Zr2VCo2Cu in C2/m, #12; r²SCAN; theoretical density 7.926 g/cm³; average distance from each atom to its closest neighbor 2.550 angstrom; lattice parameter along the a axis 8.171 angstrom; lattice parameter b 5.082 angstrom; cell length c 5.066 angstrom; interaxial angle β in the conventional cell 124.3 deg
ordered SnS0.5Se0.5 in R3m, #160, Ga_Sn center (next to 3 S), 1 of 14 replaced; vdW-DF-cx (remark: doubtful: it includes the strain energy of another functional's geometry); ΔE_sub 0.27 eV
Pd8Cu3 in C2/m; HSE06; DOS near EF (about ±0.4 eV) 0.755 states/eV per atom
Sc4BBi2(001) slab in I4/mmm, #139, film thickness 15.0 Å; r2SCAN+SOC; E_surf 0.53 J/m^2
MgZnO2 in Pna21, (100) surface, 14.1 Å film; HSE06; calculated smallest direct gap 3.580 eV [observed: MgZnO2 (alloy, P63mc): band gap 4.5 eV (film)]
Ti3Ru(010) slab in Immm, #71, film thickness 13.3 Å; r²SCAN; E_surf 2.21 J/m^2
PbGe2F6(010) slab in C2/m, #12, film thickness 13.9 Å; HSE06; calculated band gap 4.56 eV
YbCu2Si2 in I4/mmm, #139; LDA (remark: doubtful: it includes the strain energy of another functional's geometry); heat of formation -0.54 eV per atom